Simulation summary

## pair of neutral Cl and Pt atoms in vacuum, lowest-energy state found, with respect to the isolated atoms
scalar-relativistic PBE0 results
remark: not checked against measurements
interaction energy at a separation of 0.7 Å: 601.9 eV
interaction energy at a separation of 0.8 Å: 360.6 eV
interaction energy at a separation of 0.9 Å: 217.6 eV

## gas-phase dissociation BCl2(Me-amd) → BCl2 + Me-amd, Me-amd: N,N'-dimethylacetamidinato
PBE0-D3(BJ)//ωB97X-D3(BJ) results
remark: not checked against measurements
BDE(0 K): 5.25 eV

## a-Al2O3/a-SiO2 stack, O atom (bonded to 3 Al at 1.75 to 2.14 Å; 3.6 Å from the defect's centre; 1.2 Å into the amorphous Al2O3 from the interface) at interstitial H (charge -1; 0.5 Å into the amorphous Al2O3 from the interface) in a stack
HSE06 ΔSCF results
remark: atoms' shifts narrowly missed their lab check; one small model of the interface; includes a wider rearrangement of the stack
oxygen 1s binding energy minus its average over the interior of the amorphous Al2O3 lacking the defect: -0.70 eV

## an O vacancy near the interface of amorphous HfO2 on amorphous Al2O3, 1.9 Å into the amorphous HfO2 from interface 1, total charge +2, reaction: H in the O vacancy + H on a nearby anion → the vacancy + H2
r²SCAN + harmonic transition-state theory results
remark: one path at one site in one model; the reactants have a lower arrangement; only H's modes are counted; no tunnelling; not checked against measurements
KIE (k_H/k_D) of the forward reaction at 125 °C: 3.1
KIE (k_H/k_D) of the forward reaction at 400 °C: 2.1

## the gas-phase dissociative electron attachment e⁻ + SnH3F → SnH3⁻ + F
CCSD(T)//ωB97X-D3(BJ) results
remark: not checked against measurements
thermochemical threshold E_th(0 K): 3.16 eV

## bare m-ZrO2(-111) surface, ordered monolayer of the phosphonic acid C2H7O3P (R-PO(OH)2 → RPO3H* + H*, R = ethyl, H* on a surface anion), 2-molecule cell, 4.51 molecules/nm²
r²SCAN+rVV10 on rev-vdW-DF2 geometries results
remark: this kind of calculation missed its lab check; such changes were mostly too negative; a proton has passed between the heads, so the equation gives their average form
ΔΦ (vacuum level shift, no band bending): -1.08 eV

## N on O's site with added H near the interface of amorphous SiO2 on amorphous InGaZnO4 (model 2), 1.8 Å into the amorphous SiO2 from interface 1
HSE06 results
remark: one site in one model; includes a wider rearrangement of the stack; the passivant doesn't stay bonded at the defect; not checked against measurements
energy gain on capture of a free H atom (positive if bound) without change of the charge state +3: 5.31 eV

## SiN(CH3)2 adspecies on the Si termination of tetragonal WSi2(112)
RPBE//rev-vdW-DF2 results
remark: the same calculation in rev-vdW-DF2 missed its lab check
E_form using CH4, NH3, SiH4 and H2 gases as references: 2.16 eV

## iridium monosilicide (IrSi) (space group Pnma), (001) slab, outer planes as cut: Si/Ir/Ir/Si at depths of 0.0/0.9/1.4/2.3 Å, axes: 5.6 × 3.3 × 6.3 Å
optB88-vdW//rev-vdW-DF2 results
remark: not checked against measurements
E_vac − E_F: 4.97 eV
experiment: IrSi (Pnma): work function 5.08 eV (photoemission in UHV)

## wurtzite Al0.75Sc0.25N doped with 8.33% Y on the cation sites, fully relaxed, single Al32Sc12Y4N48 SQS
PBEsol results
longitudinal wave velocity along the c axis at constant electric displacement: 8.38 km/s

## amorphous HfO2 with 6.7 OH per nm², reaction OH* + tBuCOOH → O2CtBu* + H2O (tBuCOOH = pivalic acid), 1.19 nm² cell, gas at 10 Pa
transition-state theory on optB88-vdW//r²SCAN+rVV10 results
remark: not checked against measurements; an upper limit; one patch of a glass that a learned potential made; other bonds change too; with estimated vibrations
Arrhenius activation energy of the gaseous product's desorption step, 250 °C: 0.97 eV
decadic logarithm of the rate constant for release of the gaseous product from the surface in s⁻¹ at 250 °C: 6.7

## zinc-blende GaP (space group F-43m), Mo on Ga's site, charge +1, 2 unpaired electrons, no free-carrier scattering
HSE06 (partly with r²SCAN force constants) + T-matrix and Boltzmann transport results
remark: the same calculation in r2SCAN missed its lab check on dopants that give free carriers; the defect's scattering is probably a little low; leaves out scattering by the defect's spin or reorientation; from a small supercell, whose images affect the defect strongly
phononic thermal conductivity at 300 K with 1 × 10¹⁷ defects per cubic centimeter: 114 W/(m·K)
phononic thermal conductivity at 300 K with 1 × 10¹⁸ defects per cubic centimeter: 113 W/(m·K)
κ_L at 300 K with 1 × 10¹⁹ defects/cm³: 103 W/(m·K)
300 K lattice thermal conductivity at a defect density of 1E20 cm-3: 65.2 W/(m·K)
lattice thermal conductivity (LTC) with 1 × 10^21 defects/cm^3 at T = 300 K: 26.8 W/(m·K)

## pair of neutral Ne and Au atoms in vacuum, μ < 0 if Au is δ−, lowest-energy electronic solution found
scalar-relativistic r²SCAN results
dipole moment at R = 1.2 Å: -6.44 D
dipole moment at R = 1.3 Å: -5.16 D
dipole moment at R = 1.4 Å: -4.29 D
dipole moment at R = 1.5 Å: -3.66 D
dipole moment at R = 1.6 Å: -3.17 D
dipole moment at R = 1.8 Å: -2.40 D

## gas-phase reaction MoOF4 + HOSiH2OSiH2OH → MoO(OSiH2OSiH2OH)F3 + HF, second reactant: a molecular model of a pair of neighbouring silanols; surface modeled: silica
r²SCAN-D4//ωB97X-D3(BJ) results
remark: not checked against measurements; the new group bends back onto the metal, which a surface may not allow
ΔH_rxn at 298 K: -36.8 kJ/mol

## dissociation of adsorbed SiH2I2 into adsorbed SiHI2 and H on Ni/Si-terminated NiSi(111) at a preadsorbed Si coverage of 2.6 nm⁻², 1.16 nm² of surface per periodic cell
optB88-vdW//rev-vdW-DF2 results
remark: the same calculation in rev-vdW-DF2 missed its lab check on clean surfaces' barriers; the clean surface's value is doubtful; DFT didn't follow the whole path; it binds differently on the clean surface
change in transition-state energy from the clean surface, with both energies relative to the gas: 1.25 eV

## lutetium-doped ZrO2 in the polar Pca2_1 phase, Lu on 6.25% of cation sites with compensating V_O on 1.56% of O sites, coherently strained (111) film, -2% biaxial, disorder represented by one Zr30Lu2O63 quasirandom cell, single ferroelectric domain, 1-axis long, 3-axis parallel to the fluorite-referenced polarization
r²SCAN+rVV10 results
remark: not checked against measurements
C44: 84 GPa
C55: 87 GPa
C66: 121 GPa

## amorphous SiO2 with 4.1 OH per nm², reaction O-H* + AlCl3 → O-AlCl2* + HCl at a full inhibitor layer of (dimethylamino)trimethylsilane (bound by SiMe3(NMe2) + H* → SiC3H9* + C2H7N; 2.8 per nm²), less one molecule per cell,, 1.45 nm² cell
r²SCAN+rVV10 results
remark: not checked against measurements; one patch of a glass that a learned potential made; the slab has a lower form
E_TS relative to the separated reactants: -0.87 eV
activation energy from the adsorbed state: 0.63 eV
change in transition-state energy on inhibition, inhibited minus uninhibited, most favourable site on each surface: 0.33 eV
adsorbed-product state energy with respect to the isolated reactants: -1.35 eV
overall reaction energy, separated reactants to separated products: -0.97 eV

## MoSi2 (space group I4/mmm), Sn on Si's site at the stacking fault on (110), with a shift of 1/4[1-11]
RPBE on r²SCAN geometries results
remark: not checked against measurements
E_seg at the site nearest the fault plane, negative for binding: 0.146 eV
segregation energy at the lowest-energy site near the fault (negative = bound): -0.013 eV

## gas-phase dissociative electron attachment e⁻ + HfCpMe3 → HfCpMe2 + CH3⁻
ωB97M-V//ωB97X-D3(BJ) results
remark: not checked against measurements
thermochemical threshold E_th(0 K): 3.37 eV

## elementary step SiFI* → SiI* + F* on the Ni-terminated (100) surface of δ-Ni2Si (axes b < a < c)
rev-vdW-DF2 results
remark: this method missed its lab check; an adsorbate has partly split
reaction barrier measured from the adsorbed reactant: 1.28 eV

## bond-breaking step that turns adsorbed Ti(NH3)I into adsorbed Ti(NH2)I plus hydrogen adatom on N/Ti-terminated TiN(100)
rev-vdW-DF2 results
remark: this method puts whole depositions too far uphill
energy of reaction with all species adsorbed separately: -0.74 eV

## pair of neutral Kr and Sn atoms in vacuum, screened-to-unscreened ratio of the internuclear potential, for the lowest state found
scalar-relativistic r²SCAN results
remark: not checked against measurements
V(r)/[Z₁Z₂e²/(4πε₀r)] at a separation of 2.2 Å: 0.000203
V(r)/[Z₁Z₂e²/(4πε₀r)] at a separation of 2.4 Å: 9.54e-05
V(r)/[Z₁Z₂e²/(4πε₀r)] at a separation of 2.6 Å: 3.82e-05
V(r)/[Z₁Z₂e²/(4πε₀r)] at a separation of 2.8 Å: 9.36e-06
V(r)/[Z₁Z₂e²/(4πε₀r)] at a separation of 3 Å: -3.91e-06
V(r)/[Z₁Z₂e²/(4πε₀r)] at a separation of 3.25 Å: -9.41e-06

## bare WC(0001), ending in W, reaction Ru(EtCp)2 → C14H17Ru* + H* (by C-H scission; Ru(EtCp)2 = bis(ethylcyclopentadienyl)ruthenium), 0.88 nm² slab cell, gas phase at 10 Pa
transition-state theory on r²SCAN+rVV10 results
remark: this method missed its lab check on sticking probabilities; crowded by its periodic images; the adsorbed molecule has a nearly broken bond
E_a(from adsorbed state, 250 °C) in the Arrhenius rate law: 0.51 eV
log10 of the frequency factor for reaction of the adsorbed molecule in s⁻¹ at 250 °C: 14.1
log10[k(250 °C)/s⁻¹] for the adsorbed precursor state reacting: 9.1

## gallium nitride (GaN), N_i, charge state -1
r2SCAN results
QTAIM charge of a single Ga atom 2.8 Å away from the defect centre: 1.61 e
average Bader charge of 3 N atoms 3.0 Å from the defect center: -1.61 e
QTAIM charge of a single Ga atom 3.2 Å away from the defect centre: 1.62 e
average Bader charge of 2 N atoms 3.3 Å from the defect center: -1.60 e
QTAIM charge of a single N atom 3.7 Å away from the defect centre: -1.62 e

## α-Al2O3(0001) (hydroxylated, bridging OH: 15.3 nm⁻²), band of the O-H stretch of OH bonded to two Al (the lower in wavenumber of 2 such; one mode per cell) at the reacting site before the step O-H* + SiMe2(NMe2)2 → O-SiMe2(NMe2)* + HNMe2, cell covering 1.4 square nanometres
PBEsol results
mean bond length ⟨r⟩ of the stretching bonds: 0.973 angstrom

## formation of CH3CC* and H* from adsorbed CH3CCH on (010)-oriented ScSi with Sc/Si surface termination (Miller indices for c < a < b)
r²SCAN+rVV10//rev-vdW-DF2 results
remark: not checked against measurements
energy of reaction with all species adsorbed separately: 0.02 eV

## pristine Ru(0001), surface Ru atom (bonded to 9 Ru, and to Sn of the adsorbate; level with the adsorbate-free surface's top heavy atom; one of 2 alike) beside reacted SnCl4 (split into Sn (on Ru) and 4 × Cl (on Ru)), θ = 0.99 nm⁻²
RPBE ΔSCF on r²SCAN+rVV10 geometries results
remark: its lab check passed, but had no case like this; other products may be lower
binding energy E_b of the ruthenium 3d5/2 level with respect to the Fermi energy after calibration to one experimental line: 279.48 eV
Ru 3d5/2 binding energy shift relative to the substrate peak: -0.51 eV

## CH2CNC adspecies on the Al termination of RuAl(100)
rev-vdW-DF2 results
remark: this method missed its lab check
formation energy w.r.t. CH4(g) + NH3(g) + H2(g): 5.30 eV

## gas-phase reaction IrF6 → IrF5 + F
a collision-limit estimate on r²SCAN-D4//PBE0-D3(BJ) results
remark: not checked against measurements
log10 of the upper limit to the high-pressure-limit rate constant (s⁻¹) at 200 °C: -21.1
log10 of the upper limit to the high-pressure-limit rate constant (s⁻¹) at 300 °C: -14.1
log10 of the upper limit to the high-pressure-limit rate constant (s⁻¹) at 400 °C: -9.3

## a free-standing (101) film of 8 cation layers cut from polar orthorhombic (Pca21) Hf0.5Zr0.5O2, polar axis c, Hf and Zr in alternate planes, bare
r²SCAN+rVV10 results
remark: not checked against measurements
energy of the parent bulk crystal relative to the bulk monoclinic (P21/c) phase: 38.7 meV per cation
vacuum level step across the film (positive-polarization side minus negative-polarization side): -2.12 eV

## IGZO (InGaZnO4) (space group P2/m), Ga_In, cation-ordered structure, lowest-energy configuration for each charge state
r2SCAN results
remark: not checked against measurements
relaxation volume of the defect with charge 0: -7.2 Å³
dE_f/dε for biaxial strain in the (001) plane, tension positive, q = 0: 163 meV/%
dE_f/dε (uniaxial stress ∥ [100], tensile ε > 0, q = 0): 49 meV/%

## copper (Cu) (space group Fm-3m), decohesion at a (111) layer of osmium atoms substituting for copper, Γ_Os = 4.52 nm⁻² (1 per 4 primitive 2D cells), cell charge q = 0, cleaved between atomic planes spaced by 2.06 Å
RPBE on rescaled r²SCAN geometries results
remark: not checked against measurements; may be of another magnetic state
W_sep(with Os) − W_sep(pure) per Os atom for rigid cleavage: 0.61 eV
rigid-block cohesive strength estimated at the separation of maximum traction in r2SCAN: 21.1 GPa
relative change in maximum cleavage stress with respect to the pristine crystal, estimated at the separation where the r²SCAN traction peaks: 21.6 %